Calculated properties

trigonal Hf2ZrSn2Se10 (P-3m1), S_Se (site 5 of 5), substitution level 1/30 by r2SCAN0 -> computed largest spacing between adjacent energy levels near the Fermi level 2.007 eV, computed energy gap between occupied and unoccupied states 2.007 eV
AgRhSnS4 (Imma) by PBEsol -> computed largest spacing between adjacent energy levels near the Fermi level 0.569 eV, computed energy gap between occupied and unoccupied states 0.569 eV
cubic Ag3VSe4 (P-43m), neutral Se_Ag, 32-atom simulation cell by HSE06 -> computed largest spacing between adjacent energy levels near the Fermi level 0.780 eV, computed energy gap between occupied and unoccupied states 0.780 eV, total spin moment per cell 1 Bohr magnetons, maximum local spin moment 0.978 Bohr magnetons
rhombohedral Mg2Cd2S3Te (R3m), As_Te, substitution level 1/4 by r2SCAN+D3(BJ) (remark: doubtful: the moment doesn't fit the electron count, so bands are partly filled on this k-mesh) -> computed largest spacing between adjacent energy levels near the Fermi level 0.627 eV, computed energy gap between occupied and unoccupied states 0.000 eV
4H-ZnS (P63mc), Pt substituting for Zn (site 1 of 2), 1 in 16 by r²SCAN (remark: doubtful: the moment doesn't fit the electron count, so bands are partly filled on this k-mesh) -> computed largest spacing between adjacent energy levels near the Fermi level 1.215 eV, computed energy gap between occupied and unoccupied states 0.000 eV [observed: undoped ZnS (4H, P63mc): band gap = 3.85 eV]
monoclinic BeHg2Te3 (Cm), Cd_Hg, substitution level 1/12 by DSH -> computed largest spacing between adjacent energy levels near the Fermi level 1.412 eV, computed energy gap between occupied and unoccupied states 1.412 eV
RbNbAsO5Cl (P4/nmm), Zr substituting for Nb, 1 in 4 by HSE06 -> computed largest spacing between adjacent energy levels near the Fermi level 2.810 eV, computed energy gap between occupied and unoccupied states 2.810 eV, total spin moment per cell 1 Bohr magnetons, maximum local spin moment 0.458 Bohr magnetons
NaMnSi2O6 pyroxene, neutral V_Mn, 40-atom simulation cell by r2SCANh -> computed largest spacing between adjacent energy levels near the Fermi level 1.492 eV, computed energy gap between occupied and unoccupied states 1.492 eV, total spin moment per cell 9 Bohr magnetons, maximum local spin moment 2.667 Bohr magnetons
monoclinic Al6As5Sb (Pm), neutral V_Al (site 2 of 6), 24-atom simulation cell by r2SCAN0 (remark: doubtful) -> computed largest spacing between adjacent energy levels near the Fermi level 1.156 eV, total spin moment per cell 0.250 Bohr magnetons, maximum local spin moment 0.143 Bohr magnetons
InGa7P2As6 (Cmm2) by CAM-B3LYP -> computed largest spacing between adjacent energy levels near the Fermi level 3.721 eV, computed energy gap between occupied and unoccupied states 3.721 eV
AgBC4N4 (P-43m), Al substituting for N, 1 in 16 by r2SCAN+D3(BJ) -> computed largest spacing between adjacent energy levels near the Fermi level 2.006 eV, computed energy gap between occupied and unoccupied states 2.006 eV
monoclinic Bi2InSe4Cl (C2/m), neutral V_Se (next to 2 Bi and 1 In), 24-atom simulation cell by GW (G₀W₀@r2SCAN) (remark: doubtful) -> computed largest spacing between adjacent energy levels near the Fermi level 1.312 eV, computed energy gap between occupied and unoccupied states 1.312 eV
tetragonal Ba3Sc2Cu2O5S2 (I4/mmm), neutral Sc_Cu, 28-atom simulation cell by B1WC (remark: doubtful: the moment doesn't fit the electron count, so bands are partly filled on this k-mesh) -> computed largest spacing between adjacent energy levels near the Fermi level 2.390 eV, computed energy gap between occupied and unoccupied states 0.000 eV, total spin moment per cell 1 Bohr magnetons, maximum local spin moment 0.340 Bohr magnetons [observed: undoped Ba3Sc2Cu2O5S2 (I4/mmm): band gap = 3.24 eV (powder, diffuse reflectance)]
triclinic ordered AlP0.5As0.5 (P1) by rSCAN -> computed largest spacing between adjacent energy levels near the Fermi level 2.005 eV, computed energy gap between occupied and unoccupied states 2.005 eV
Ruddlesden-Popper Ba2ZrO4 (I4/mmm), Ta_Zr, substitution level 1/5 by HSE06 -> computed largest spacing between adjacent energy levels near the Fermi level 3.994 eV, computed energy gap between occupied and unoccupied states 0.000 eV
rhombohedral BaCa2As2O8 (R-3), neutral V_Ca, 26-atom simulation cell by optB88-vdW -> computed largest spacing between adjacent energy levels near the Fermi level 3.717 eV, computed energy gap between occupied and unoccupied states 0.000 eV
monoclinic CdZn2SeTe2 (Cm), As_Te (next to 2 Cd and 2 Zn), substitution level 1/12 by HSE06 -> computed largest spacing between adjacent energy levels near the Fermi level 1.403 eV, computed energy gap between occupied and unoccupied states 0.000 eV
RuI3, free-standing 2D crystal by HSE06 (remark: doubtful) -> computed largest spacing between adjacent energy levels near the Fermi level 1.046 eV
wurtzite GaAs (P6_3mc), Sb_As, substitution level 1/24 by r²SCAN -> computed largest spacing between adjacent energy levels near the Fermi level 0.880 eV, computed energy gap between occupied and unoccupied states 0.880 eV [observed: undoped GaAs (sphalerite, F-43m): band gap = 1.42 eV (298 K)]
rhombohedral Y6MoO12 (R-3), La_Y, substitution level 1/12 by HSE06 -> computed largest spacing between adjacent energy levels near the Fermi level 3.742 eV, computed energy gap between occupied and unoccupied states 3.742 eV
tetragonal SrHfO3 (I4/mcm), Rb_Sr, substitution level 1/8 by r²SCAN -> computed largest spacing between adjacent energy levels near the Fermi level 4.681 eV, computed energy gap between occupied and unoccupied states 0.000 eV [observed: undoped SrHfO3 (cubic perovskite, Pm-3m): band gap = 6.1 eV]
orthorhombic SrScAgSSe2 (Cmcm), neutral Se_Ag, 36-atom simulation cell by HSE06 -> computed largest spacing between adjacent energy levels near the Fermi level 0.985 eV, computed energy gap between occupied and unoccupied states 0.559 eV, total spin moment per cell 1 Bohr magnetons, maximum local spin moment 0.211 Bohr magnetons
rhombohedral MgZn6Te7 (R3m), neutral V_Te (site 3 of 7), 42-atom simulation cell by HSE06 -> computed largest spacing between adjacent energy levels near the Fermi level 1.723 eV, computed energy gap between occupied and unoccupied states 1.723 eV
triclinic MnBiVO5 (P1), Ti_V, substitution level 1/4 by HSE06 -> computed largest spacing between adjacent energy levels near the Fermi level 2.567 eV, computed energy gap between occupied and unoccupied states 2.567 eV, total spin moment per cell 1 Bohr magnetons, maximum local spin moment 4.380 Bohr magnetons [observed: undoped MnBiVO5 (P-1): band gap = 1.8 eV (powder, diffuse reflectance)]